Calculated properties

Cd<sub>2</sub>AsH [P4/mmm] by HSE06+SOC → calculated electronic band gap 0.0 eV
C15 NaAu<sub>2</sub>, at a pressure of 10 GPa by PBEsol → volume 18 Å^3/atom [expt.: NaAu2 (Fd-3m) at ambient pressure: volume = 20.16 Å³/atom (diffraction)]
TiMo2ReS8 [P-6m2, #187] by SCAN (remark: doubtful) → N(E) within ~0.4 eV of E<sub>F</sub> 0.272 states/eV per atom
WMoO6 [Pmm2], +1% biaxial strain in the (010) plane by PBEsol → lattice parameter a 3.807 Å, b 7.471 Å, cell parameter along the c axis 3.984 Å, D<sub>calc</sub> 5.506 g/cm^3, avg. NN distance r<sub>NN</sub> 1.822 Å, shortest bond length from Mo to its first coordination sphere 1.718 Å